Relaxed structures from a DFT study of interstitial Cu in MoO3 (Pnma)

They can include metastable forms and reference structures, such as a clean host or a free molecule. Learned potentials proposed many of the starting structures, and made any amorphous part.

A periodic cell (CuMo64O192, charge +3), relaxed in r2SCAN+rVV10 with forces of up to 0.13 eV/Å left:
257
Lattice="0 0 -15.6142 13.7642 0 -7.8071 0 -14.7136 -7.8071" pbc="T T T"
Mo 12.368 -11.963 -27.662
O 8.124 -13.781 -27.407
O 10.716 -12.015 -27.43
O 12.911 -13.792 -27.326
O 12.867 -10.127 -27.326
Mo 8.019 -13.805 -25.71
Mo 8.265 -10.13 -25.672
O 12.662 -11.952 -25.459
O 9.912 -10.24 -25.46
O 5.959 -13.808 -25.354
O 7.628 -11.971 -25.353
O 12.564 -8.285 -25.443
O 9.754 -13.649 -25.288
Mo 12.619 -11.915 -23.745
Mo 12.335 -8.237 -23.723
Mo 12.303 -4.575 -23.731
O 10.677 -8.295 -23.57
O 10.645 -4.582 -23.562
Cu 9.834 -13.577 -23.487
O 10.914 -12.1 -23.461
O 8.005 -10.151 -23.5
O 8.097 -6.453 -23.501
O 8.029 -13.934 -23.391
O 13.025 -13.795 -23.441
O 12.921 -10.107 -23.422
O 12.841 -6.425 -23.422
O 12.838 -2.747 -23.424
O 3.103 -13.799 -23.28
O 5.551 -11.971 -23.34
Mo 1.445 -13.793 -23.111
Mo 8.257 -10.104 -21.778
Mo 8.323 -6.432 -21.778
Mo 8.32 -2.757 -21.779
O 9.818 -13.675 -21.666
O 9.914 -10.178 -21.652
O 12.554 -8.29 -21.564
O 9.977 -6.443 -21.614
O 12.524 -4.588 -21.552
O 9.972 -2.729 -21.597
O 12.519 -0.908 -21.558
O 5.928 -13.812 -21.469
O 7.651 -11.964 -21.493
O 12.684 -11.959 -21.537
O 5.884 -10.107 -21.473
O 7.777 -8.284 -21.466
O 5.961 -6.428 -21.472
O 7.803 -4.589 -21.48
O 1.227 -13.793 -21.386
Mo 8.051 -13.815 -21.438
O 1.219 -10.115 -21.383
O 3.676 -11.941 -21.324
O 3.733 -8.234 -21.314
Mo 5.33 -11.917 -21.176
Mo 5.387 -8.247 -21.163
Mo 12.368 -11.959 -19.832
Mo 12.32 -8.282 -19.835
Mo 12.311 -4.594 -19.827
Mo 12.35 -0.91 -19.833
O 10.7 -12.008 -19.737
O 10.66 -8.303 -19.685
O 8.092 -13.788 -19.599
O 8.069 -10.164 -19.606
O 8.098 -6.437 -19.597
O 10.654 -4.579 -19.649
O 8.091 -2.76 -19.592
O 10.698 -0.845 -19.593
O 12.9 -13.798 -19.514
O 0.943 -11.953 -19.512
O 5.594 -11.973 -19.459
O 12.868 -10.114 -19.521
O 0.907 -8.278 -19.51
O 12.833 -6.439 -19.528
O 12.849 -2.749 -19.517
O 3.135 -13.807 -19.401
O 3.119 -10.094 -19.387
O 5.637 -8.275 -19.441
O 3.094 -6.432 -19.369
O 5.654 -4.604 -19.431
Mo 1.48 -13.799 -19.214
Mo 1.463 -10.107 -19.209
Mo 1.437 -6.434 -19.205
Mo 8.322 -10.115 -17.883
Mo 8.33 -6.449 -17.874
Mo 8.293 -2.786 -17.867
Mo 8.323 -13.805 -17.714
O 9.978 -13.798 -17.7
O 12.54 -11.957 -17.666
O 9.977 -10.138 -17.741
O 12.524 -8.28 -17.655
O 9.984 -6.447 -17.714
O 9.943 -2.713 -17.669
O 5.952 -13.805 -17.582
O 7.792 -11.992 -17.587
O 5.961 -10.141 -17.579
O 7.804 -8.296 -17.577
O 5.967 -6.459 -17.565
O 7.793 -4.603 -17.552
O 12.534 -4.592 -17.64
O 5.915 -2.778 -17.562
O 7.703 -0.917 -17.611
O 12.624 -0.916 -17.639
O 1.292 -13.795 -17.482
O 1.265 -10.109 -17.474
O 1.216 -6.429 -17.478
O 1.216 -2.758 -17.482
O 3.746 -11.952 -17.417
O 3.769 -8.276 -17.418
O 3.747 -4.637 -17.419
O 3.699 -0.952 -17.418
Mo 5.401 -11.967 -17.263
Mo 5.423 -8.298 -17.26
Mo 5.4 -4.641 -17.26
Mo 5.351 -0.981 -17.261
Mo 12.316 -11.956 -15.941
Mo 12.302 -8.288 -15.931
Mo 12.311 -4.616 -15.918
Mo 12.477 -0.926 -15.922
O 10.657 -11.974 -15.774
O 10.643 -8.302 -15.765
O 10.653 -4.591 -15.754
O 8.08 -13.811 -15.73
O 8.103 -10.161 -15.706
O 8.103 -6.46 -15.696
O 8.034 -2.71 -15.692
O 10.793 -0.717 -15.713
O 12.852 -13.792 -15.628
O 0.975 -11.942 -15.612
O 12.843 -10.123 -15.626
O 0.951 -8.258 -15.612
O 12.827 -6.444 -15.618
O 0.896 -4.587 -15.615
O 12.864 -2.755 -15.611
O 0.901 -0.916 -15.609
O 3.19 -13.807 -15.478
O 5.644 -11.978 -15.539
O 3.192 -10.076 -15.466
O 5.659 -8.306 -15.535
O 3.119 -6.416 -15.463
O 5.635 -4.622 -15.535
O 3.095 -2.776 -15.47
O 5.587 -0.93 -15.534
Mo 1.533 -13.822 -15.306
Mo 1.536 -10.06 -15.31
Mo 1.462 -6.407 -15.306
Mo 1.438 -2.752 -15.301
Mo 8.295 -13.803 -13.978
Mo 8.316 -10.134 -13.977
Mo 8.326 -6.466 -13.971
Mo 8.282 -2.793 -13.969
O 9.945 -13.799 -13.804
O 12.542 -11.962 -13.771
O 9.968 -10.154 -13.794
O 9.98 -6.459 -13.802
O 9.938 -2.729 -13.833
O 5.958 -13.804 -13.651
O 7.774 -11.99 -13.667
O 5.956 -10.14 -13.653
O 7.798 -8.306 -13.661
O 12.518 -8.289 -13.745
O 5.966 -6.461 -13.667
O 7.787 -4.61 -13.676
O 12.537 -4.595 -13.749
O 5.901 -2.783 -13.669
O 12.616 -0.901 -13.745
O 1.304 -13.797 -13.591
O 1.287 -10.102 -13.595
O 1.225 -6.422 -13.584
O 1.215 -2.758 -13.577
O 7.702 -0.948 -13.597
O 3.748 -11.955 -13.532
O 3.768 -8.272 -13.514
O 3.744 -4.639 -13.507
O 3.675 -0.959 -13.526
Mo 5.4 -11.964 -13.354
Mo 5.422 -8.293 -13.35
Mo 5.398 -4.639 -13.355
Mo 5.328 -0.981 -13.367
Mo 12.318 -8.286 -12.019
Mo 12.311 -4.599 -12.024
Mo 12.345 -0.912 -12.027
O 10.652 -4.591 -11.865
O 10.678 -0.856 -11.909
O 8.078 -10.165 -11.784
O 10.662 -8.319 -11.825
O 8.099 -6.448 -11.791
O 8.084 -2.769 -11.789
O 0.949 -11.954 -11.701
O 0.91 -8.275 -11.716
O 12.831 -6.442 -11.712
O 0.897 -4.599 -11.706
O 12.845 -2.755 -11.721
O 0.929 -0.923 -11.705
O 3.128 -13.811 -11.55
O 5.607 -11.985 -11.62
O 3.119 -10.092 -11.551
O 5.646 -8.284 -11.623
O 3.095 -6.435 -11.559
O 5.646 -4.614 -11.633
O 3.106 -2.787 -11.568
O 5.581 -0.93 -11.649
Mo 1.468 -13.799 -11.391
Mo 1.46 -10.108 -11.394
Mo 1.437 -6.439 -11.399
Mo 1.45 -2.771 -11.398
Mo 8.326 -6.454 -10.066
Mo 8.328 -2.79 -10.068
O 9.98 -6.453 -9.9
O 9.983 -2.759 -9.919
O 12.532 -0.917 -9.854
O 5.885 -10.108 -9.754
O 7.786 -8.298 -9.761
O 5.964 -6.431 -9.758
O 7.806 -4.606 -9.751
O 12.522 -4.59 -9.84
O 5.968 -2.752 -9.769
O 7.799 -0.902 -9.798
O 1.233 -13.8 -9.671
O 1.225 -10.106 -9.673
O 1.21 -6.444 -9.674
O 1.237 -2.77 -9.669
O 3.689 -11.95 -9.635
O 3.735 -8.232 -9.607
O 3.769 -4.604 -9.61
O 3.746 -0.944 -9.601
Mo 5.34 -11.911 -9.453
Mo 5.423 -4.592 -9.45
Mo 5.402 -0.929 -9.454
Mo 5.388 -8.244 -9.45
Mo 12.313 -0.91 -8.129
O 10.653 -0.899 -7.962
O 8.105 -2.721 -7.893
O 0.907 -11.955 -7.808
O 0.891 -8.283 -7.803
O 0.907 -4.613 -7.808
O 0.97 -0.942 -7.801
O 3.096 -10.1 -7.663
O 5.626 -8.264 -7.725
O 3.096 -6.439 -7.656
O 5.656 -4.585 -7.726
O 3.147 -2.811 -7.654
O 5.651 -0.918 -7.73
Mo 1.438 -10.117 -7.495
Mo 1.439 -6.454 -7.495
Mo 1.49 -2.807 -7.498
O 1.21 -6.444 -5.771
O 1.248 -2.78 -5.779
O 5.963 -2.75 -5.845
O 7.78 -0.901 -5.839
O 3.768 -4.606 -5.702
O 3.75 -0.939 -5.728
Mo 5.422 -4.594 -5.544
Mo 5.402 -0.928 -5.546
O 0.897 -4.6 -3.901
O 0.931 -0.923 -3.905
O 3.105 -2.78 -3.751
O 5.606 -0.911 -3.81
Mo 1.446 -2.766 -3.59

A periodic cell (CuMo64O192, atomic moments summing to 0.9 μB), relaxed in r2SCAN+rVV10:
257
Lattice="0 0 -15.6142 13.7642 0 -7.8071 0 -14.7136 -7.8071" pbc="T T T"
Mo 12.328 -11.954 -27.619
O 8.063 -13.834 -27.408
O 10.674 -11.954 -27.414
O 12.856 -13.791 -27.308
O 12.856 -10.117 -27.308
Mo 8.266 -13.858 -25.674
O 9.929 -13.829 -25.509
O 9.929 -10.082 -25.508
O 5.949 -13.796 -25.357
O 7.773 -11.955 -25.409
O 12.601 -11.954 -25.436
O 12.544 -8.28 -25.433
Cu 8.91 -11.959 -23.659
Mo 12.454 -11.954 -23.713
Mo 12.326 -8.27 -23.706
Mo 12.309 -4.592 -23.711
O 10.766 -11.956 -23.507
O 10.67 -8.306 -23.538
O 8.08 -6.398 -23.503
O 10.653 -4.59 -23.549
O 12.906 -13.801 -23.401
O 8.084 -13.749 -23.421
O 8.086 -10.167 -23.42
O 12.905 -10.106 -23.401
O 12.844 -6.436 -23.406
O 12.842 -2.755 -23.404
O 3.099 -13.798 -23.262
O 5.65 -11.955 -23.337
Mo 1.442 -13.793 -23.094
Mo 8.303 -6.424 -21.768
Mo 8.304 -2.758 -21.768
Mo 8.313 -13.818 -21.587
Mo 8.314 -10.094 -21.585
O 9.962 -6.438 -21.609
O 9.962 -2.754 -21.595
O 9.978 -13.815 -21.518
O 12.586 -11.953 -21.52
O 9.979 -10.094 -21.518
O 12.55 -8.278 -21.534
O 7.747 -8.242 -21.5
O 5.929 -6.426 -21.462
O 7.759 -4.587 -21.456
O 12.535 -4.596 -21.535
O 12.534 -0.915 -21.532
O 1.219 -13.793 -21.368
O 5.918 -13.802 -21.439
O 7.741 -11.956 -21.388
O 1.219 -10.114 -21.368
O 5.919 -10.107 -21.439
O 3.749 -11.954 -21.334
O 3.741 -8.259 -21.314
Mo 5.399 -8.268 -21.153
Mo 5.406 -11.954 -21.149
Mo 12.333 -11.954 -19.8
Mo 12.325 -8.274 -19.807
Mo 12.313 -4.598 -19.809
Mo 12.316 -0.918 -19.806
O 10.673 -11.954 -19.651
O 8.08 -13.855 -19.575
O 8.08 -10.056 -19.575
O 10.669 -8.268 -19.64
O 8.09 -6.431 -19.601
O 10.656 -4.601 -19.645
O 8.087 -2.749 -19.582
O 10.66 -0.914 -19.638
O 12.862 -13.796 -19.496
O 0.916 -11.954 -19.501
O 12.863 -10.111 -19.496
O 0.911 -8.276 -19.494
O 12.854 -6.435 -19.504
O 12.845 -2.756 -19.501
O 3.107 -13.795 -19.37
O 5.608 -11.954 -19.421
O 3.107 -10.113 -19.37
O 5.628 -8.264 -19.428
O 3.098 -6.431 -19.357
O 5.628 -4.594 -19.424
Mo 1.452 -13.794 -19.194
Mo 1.452 -10.113 -19.194
Mo 1.442 -6.435 -19.19
Mo 8.309 -6.45 -17.868
Mo 8.309 -2.789 -17.852
Mo 8.327 -13.795 -17.793
Mo 8.328 -10.114 -17.791
O 9.986 -13.788 -17.695
O 9.987 -10.12 -17.695
O 9.968 -6.45 -17.703
O 9.967 -2.769 -17.69
O 7.78 -11.955 -17.634
O 12.545 -11.954 -17.631
O 7.762 -8.259 -17.566
O 12.54 -8.274 -17.628
O 5.935 -6.436 -17.557
O 7.761 -4.605 -17.573
O 12.534 -4.598 -17.63
O 5.926 -2.762 -17.553
O 12.546 -0.913 -17.626
O 1.241 -13.79 -17.465
O 5.939 -13.794 -17.55
O 1.24 -10.116 -17.465
O 5.94 -10.115 -17.549
O 1.22 -6.433 -17.463
O 1.217 -2.756 -17.465
O 7.75 -0.943 -17.54
O 3.753 -11.954 -17.403
O 3.752 -8.272 -17.414
O 3.743 -4.603 -17.411
O 3.74 -0.924 -17.419
Mo 5.411 -11.954 -17.255
Mo 5.411 -8.276 -17.251
Mo 5.4 -4.604 -17.248
Mo 5.397 -0.931 -17.248
Mo 12.315 -11.954 -15.906
Mo 12.312 -8.277 -15.903
Mo 12.31 -4.601 -15.904
Mo 12.327 -0.923 -15.899
O 8.102 -13.788 -15.702
O 10.657 -11.954 -15.746
O 8.103 -10.12 -15.703
O 10.655 -8.283 -15.74
O 8.093 -6.422 -15.692
O 10.653 -4.605 -15.741
O 8.081 -2.794 -15.698
O 10.671 -0.888 -15.732
O 12.847 -13.791 -15.599
O 0.915 -11.953 -15.59
O 12.848 -10.116 -15.598
O 0.935 -8.266 -15.592
O 12.844 -6.438 -15.597
O 0.904 -4.592 -15.595
O 12.845 -2.758 -15.599
O 0.905 -0.917 -15.593
O 3.124 -13.8 -15.46
O 5.653 -11.954 -15.528
O 3.124 -10.107 -15.46
O 5.634 -8.276 -15.525
O 3.109 -6.417 -15.452
O 5.626 -4.607 -15.523
O 3.095 -2.758 -15.455
O 5.613 -0.922 -15.524
Mo 1.468 -13.811 -15.287
Mo 1.468 -10.095 -15.287
Mo 1.453 -6.422 -15.288
Mo 1.439 -2.754 -15.287
Mo 8.305 -6.438 -13.961
Mo 8.303 -2.772 -13.962
Mo 8.308 -13.794 -13.948
Mo 8.309 -10.115 -13.948
O 9.963 -13.785 -13.782
O 9.964 -10.124 -13.784
O 9.963 -6.442 -13.789
O 9.962 -2.757 -13.804
O 5.945 -13.791 -13.655
O 7.773 -11.954 -13.673
O 12.523 -11.954 -13.731
O 5.946 -10.117 -13.655
O 7.765 -8.274 -13.684
O 12.535 -8.279 -13.725
O 7.759 -4.607 -13.653
O 12.536 -4.597 -13.728
O 5.928 -2.769 -13.655
O 7.746 -0.953 -13.693
O 12.55 -0.916 -13.727
O 1.246 -13.795 -13.563
O 1.246 -10.111 -13.563
O 1.224 -6.429 -13.563
O 5.941 -6.442 -13.649
O 1.217 -2.755 -13.561
O 3.758 -11.953 -13.518
O 3.756 -8.273 -13.511
O 3.747 -4.602 -13.506
O 3.74 -0.935 -13.507
Mo 5.415 -11.954 -13.352
Mo 5.413 -8.275 -13.347
Mo 5.405 -4.6 -13.343
Mo 5.398 -0.927 -13.345
Mo 12.317 -8.276 -11.999
Mo 12.313 -4.596 -12.002
Mo 12.324 -0.919 -11.999
O 8.065 -10.074 -11.794
O 10.66 -8.28 -11.832
O 8.087 -6.443 -11.776
O 10.656 -4.595 -11.838
O 8.09 -2.762 -11.795
O 10.668 -0.928 -11.833
O 0.925 -11.953 -11.686
O 0.918 -8.274 -11.69
O 12.846 -6.437 -11.694
O 0.906 -4.595 -11.689
O 12.854 -2.759 -11.696
O 0.911 -0.917 -11.687
O 5.636 -11.954 -11.622
O 5.635 -8.282 -11.62
O 5.628 -4.601 -11.617
O 3.097 -2.763 -11.551
O 5.627 -0.932 -11.621
O 3.108 -13.794 -11.545
O 3.108 -10.113 -11.545
O 3.1 -6.43 -11.549
Mo 1.451 -13.794 -11.38
Mo 1.451 -10.113 -11.38
Mo 1.444 -6.433 -11.383
Mo 1.442 -2.759 -11.382
Mo 8.266 -10.053 -10.06
Mo 8.308 -2.745 -10.062
Mo 8.309 -6.407 -10.045
O 9.967 -6.429 -9.882
O 9.967 -2.747 -9.895
O 7.762 -4.589 -9.765
O 12.534 -4.596 -9.823
O 5.936 -2.759 -9.75
O 7.762 -0.936 -9.757
O 12.539 -0.92 -9.821
O 1.223 -13.794 -9.656
O 1.223 -10.113 -9.656
O 5.951 -10.112 -9.742
O 7.751 -8.253 -9.732
O 1.218 -6.436 -9.658
O 5.927 -6.432 -9.746
O 1.22 -2.76 -9.655
O 3.749 -11.954 -9.596
O 3.741 -8.27 -9.612
O 3.744 -4.59 -9.605
O 3.752 -0.922 -9.607
Mo 5.407 -11.954 -9.446
Mo 5.398 -8.264 -9.441
Mo 5.401 -4.59 -9.441
Mo 5.41 -0.918 -9.444
Mo 12.311 -0.916 -8.096
O 8.092 -2.77 -7.884
O 10.654 -0.912 -7.933
O 0.909 -11.954 -7.785
O 0.906 -8.277 -7.786
O 0.905 -4.601 -7.788
O 0.935 -0.927 -7.785
O 5.614 -8.273 -7.717
O 5.626 -4.588 -7.716
O 5.633 -0.919 -7.718
O 3.099 -10.11 -7.648
O 3.096 -6.435 -7.648
O 3.109 -2.776 -7.645
Mo 1.443 -10.114 -7.48
Mo 1.44 -6.439 -7.48
Mo 1.453 -2.771 -7.481
O 7.765 -0.92 -5.875
O 1.218 -6.438 -5.753
O 1.224 -2.764 -5.756
O 5.941 -2.753 -5.842
O 3.748 -4.592 -5.699
O 3.755 -0.922 -5.704
Mo 5.406 -4.594 -5.535
Mo 5.413 -0.919 -5.54
O 0.907 -4.598 -3.882
O 0.917 -0.919 -3.883
O 5.634 -0.913 -3.812
O 3.1 -2.763 -3.742
Mo 1.444 -2.76 -3.576

A periodic cell (CuMo64O192, charge +2, atomic moments summing to 1 μB), relaxed in r2SCAN+rVV10:
257
Lattice="0 0 -15.6142 13.7642 0 -7.8071 0 -14.7136 -7.8071" pbc="T T T"
Mo 12.301 -11.954 -27.636
O 10.645 -11.954 -27.456
O 8.173 -13.806 -27.409
O 12.842 -13.795 -27.335
O 12.842 -10.114 -27.335
Mo 8.416 -13.823 -25.689
Mo 8.416 -10.087 -25.689
O 10.071 -13.818 -25.528
O 12.547 -11.955 -25.463
O 10.071 -10.091 -25.526
O 12.552 -8.277 -25.465
O 6.07 -13.798 -25.413
O 7.862 -11.955 -25.403
Mo 12.325 -11.955 -23.738
Mo 12.328 -8.281 -23.739
Mo 12.315 -4.62 -23.737
O 10.666 -11.955 -23.572
O 10.671 -8.266 -23.572
O 10.659 -4.617 -23.579
O 8.179 -13.785 -23.51
O 8.179 -10.124 -23.51
O 8.134 -6.423 -23.507
O 12.864 -13.792 -23.43
O 5.791 -11.955 -23.436
O 12.864 -10.117 -23.43
O 12.872 -6.446 -23.429
O 12.838 -2.775 -23.429
O 2.975 -13.738 -23.34
Cu 3.725 -11.958 -23.304
Mo 1.268 -13.834 -23.117
Mo 8.395 -13.827 -21.785
Mo 8.395 -10.082 -21.784
Mo 8.366 -6.411 -21.782
Mo 8.345 -2.752 -21.784
O 10.048 -13.806 -21.61
O 12.539 -11.955 -21.563
O 10.048 -10.104 -21.609
O 12.548 -8.274 -21.561
O 10.02 -6.405 -21.621
O 12.554 -4.604 -21.563
O 10.001 -2.767 -21.623
O 12.526 -0.925 -21.566
O 6.076 -13.78 -21.461
O 7.806 -11.955 -21.474
O 6.075 -10.13 -21.462
O 7.85 -8.269 -21.482
O 5.976 -6.443 -21.481
O 7.804 -4.592 -21.474
O 1.148 -13.798 -21.398
O 3.969 -11.957 -21.44
O 1.148 -10.11 -21.399
O 3.83 -8.334 -21.37
Mo 5.482 -8.268 -21.175
Mo 5.685 -11.955 -21.091
Mo 12.307 -11.955 -19.841
Mo 12.317 -8.271 -19.838
Mo 12.331 -4.6 -19.837
Mo 12.317 -0.927 -19.834
O 10.649 -11.955 -19.678
O 10.659 -8.257 -19.677
O 10.674 -4.597 -19.672
O 10.662 -0.942 -19.663
O 8.151 -13.784 -19.606
O 8.151 -10.126 -19.606
O 8.118 -6.439 -19.61
O 8.126 -2.764 -19.602
O 12.834 -13.796 -19.527
O 0.881 -11.955 -19.526
O 12.833 -10.113 -19.527
O 0.915 -8.284 -19.52
O 12.863 -6.435 -19.524
O 12.868 -2.758 -19.531
O 3.077 -13.749 -19.423
O 5.692 -11.955 -19.391
O 3.077 -10.162 -19.426
O 5.683 -8.298 -19.45
O 3.112 -6.458 -19.398
O 5.671 -4.6 -19.442
Mo 1.425 -13.787 -19.198
Mo 1.425 -10.122 -19.198
Mo 1.456 -6.442 -19.214
Mo 8.364 -13.796 -17.875
Mo 8.364 -10.114 -17.875
Mo 8.346 -6.441 -17.883
Mo 8.368 -2.778 -17.879
O 10.019 -13.804 -17.704
O 10.019 -10.106 -17.704
O 10.001 -6.429 -17.722
O 12.55 -4.587 -17.654
O 10.023 -2.789 -17.725
O 12.552 -0.919 -17.658
O 6 -13.779 -17.551
O 7.822 -11.955 -17.567
O 12.495 -11.955 -17.647
O 6 -10.131 -17.552
O 7.813 -8.283 -17.577
O 12.511 -8.263 -17.645
O 5.974 -6.449 -17.573
O 7.806 -4.607 -17.572
O 5.986 -2.759 -17.559
O 7.862 -0.929 -17.567
O 1.246 -13.783 -17.473
O 1.247 -10.125 -17.474
O 1.248 -6.444 -17.488
O 1.221 -2.753 -17.481
O 3.829 -11.954 -17.406
O 3.801 -8.307 -17.441
O 3.793 -4.605 -17.428
O 3.831 -0.891 -17.409
Mo 5.455 -8.286 -17.257
Mo 5.448 -4.612 -17.263
Mo 5.489 -0.934 -17.27
Mo 5.48 -11.955 -17.207
Mo 12.272 -11.955 -15.929
Mo 12.272 -8.234 -15.926
Mo 12.316 -4.576 -15.93
Mo 12.329 -0.915 -15.932
O 10.616 -11.955 -15.757
O 10.616 -8.239 -15.767
O 10.659 -4.58 -15.772
O 10.671 -0.93 -15.766
O 8.128 -13.791 -15.7
O 8.128 -10.118 -15.699
O 8.116 -6.444 -15.702
O 8.135 -2.772 -15.7
O 12.827 -13.808 -15.626
O 0.92 -11.954 -15.605
O 12.828 -10.101 -15.626
O 0.929 -8.286 -15.615
O 12.839 -6.421 -15.622
O 0.934 -4.609 -15.617
O 12.873 -2.75 -15.622
O 0.873 -0.929 -15.622
O 3.118 -13.778 -15.454
O 5.686 -11.954 -15.479
O 3.118 -10.13 -15.454
O 5.666 -8.288 -15.531
O 3.125 -6.46 -15.473
O 5.672 -4.605 -15.538
O 3.105 -2.75 -15.477
O 5.73 -0.873 -15.545
Mo 1.46 -13.787 -15.295
Mo 1.46 -10.122 -15.295
Mo 1.467 -6.457 -15.307
Mo 1.448 -2.792 -15.318
Mo 8.365 -13.794 -13.976
Mo 8.365 -10.116 -13.976
Mo 8.346 -6.444 -13.977
Mo 8.367 -2.784 -13.975
O 10.021 -13.807 -13.821
O 12.5 -11.955 -13.753
O 10.022 -10.102 -13.82
O 12.527 -8.271 -13.758
O 10.001 -6.43 -13.815
O 12.555 -4.592 -13.756
O 10.021 -2.79 -13.815
O 12.549 -0.922 -13.754
O 5.991 -13.785 -13.653
O 7.836 -11.955 -13.659
O 5.992 -10.124 -13.653
O 7.814 -8.281 -13.666
O 5.975 -6.441 -13.664
O 7.804 -4.604 -13.668
O 5.976 -2.752 -13.674
O 7.85 -0.927 -13.675
O 1.231 -13.793 -13.571
O 1.23 -10.114 -13.571
O 1.243 -6.442 -13.584
O 1.222 -2.753 -13.596
O 3.83 -0.861 -13.56
O 3.804 -11.954 -13.491
O 3.797 -8.291 -13.501
O 3.79 -4.602 -13.525
Mo 5.461 -11.954 -13.389
Mo 5.454 -8.277 -13.354
Mo 5.446 -4.604 -13.36
Mo 5.483 -0.927 -13.366
Mo 12.318 -8.268 -12.027
Mo 12.331 -4.596 -12.029
Mo 12.318 -0.924 -12.031
O 10.662 -8.254 -11.854
O 10.675 -4.599 -11.865
O 10.66 -0.939 -11.871
O 8.174 -10.104 -11.794
O 8.125 -6.431 -11.794
O 8.118 -2.757 -11.803
O 0.888 -11.954 -11.718
O 0.91 -8.274 -11.709
O 12.869 -6.438 -11.724
O 0.932 -4.596 -11.712
O 12.863 -2.761 -11.717
O 0.915 -0.911 -11.713
O 5.724 -11.955 -11.632
O 5.695 -8.28 -11.629
O 3.11 -6.45 -11.558
O 5.671 -4.597 -11.635
O 3.111 -2.738 -11.591
O 5.683 -0.898 -11.642
O 3.089 -13.77 -11.523
O 3.089 -10.137 -11.524
Mo 1.426 -13.79 -11.404
Mo 1.426 -10.118 -11.405
Mo 1.452 -6.438 -11.402
Mo 1.455 -2.753 -11.406
Mo 8.368 -6.418 -10.072
Mo 8.346 -2.756 -10.076
O 10.023 -6.407 -9.917
O 10.001 -2.767 -9.915
O 6.07 -10.112 -9.798
O 7.862 -8.266 -9.759
O 5.985 -6.436 -9.752
O 7.806 -4.589 -9.764
O 12.55 -4.609 -9.847
O 5.974 -2.747 -9.766
O 7.813 -0.913 -9.769
O 12.511 -0.933 -9.839
O 1.149 -13.784 -9.687
O 1.15 -10.123 -9.687
O 1.221 -6.441 -9.674
O 1.248 -2.75 -9.681
O 3.898 -11.956 -9.626
Mo 5.642 -11.955 -9.61
O 3.831 -8.303 -9.604
O 3.792 -4.588 -9.622
O 3.8 -0.89 -9.631
Mo 5.488 -8.261 -9.464
Mo 5.448 -4.583 -9.456
Mo 5.454 -0.91 -9.449
Mo 12.271 -0.962 -8.12
O 10.615 -0.957 -7.961
O 8.115 -2.752 -7.895
O 0.805 -11.955 -7.802
O 0.874 -8.266 -7.815
O 0.935 -4.586 -7.81
O 0.929 -0.909 -7.807
O 2.976 -10.176 -7.725
O 5.729 -8.322 -7.738
O 3.106 -6.444 -7.672
O 5.671 -4.591 -7.731
O 3.125 -2.736 -7.665
O 5.666 -0.909 -7.723
Mo 1.27 -10.075 -7.503
Mo 1.449 -6.403 -7.511
Mo 1.468 -2.737 -7.5
O 5.974 -2.754 -5.856
O 7.813 -0.915 -5.859
O 1.224 -6.442 -5.789
O 1.244 -2.752 -5.776
O 3.789 -4.592 -5.717
O 3.796 -0.903 -5.693
Mo 5.445 -4.591 -5.553
Mo 5.453 -0.918 -5.546
O 0.933 -4.599 -3.904
O 0.91 -0.92 -3.901
O 5.694 -0.916 -3.821
O 3.111 -2.743 -3.749
Mo 1.453 -2.756 -3.594
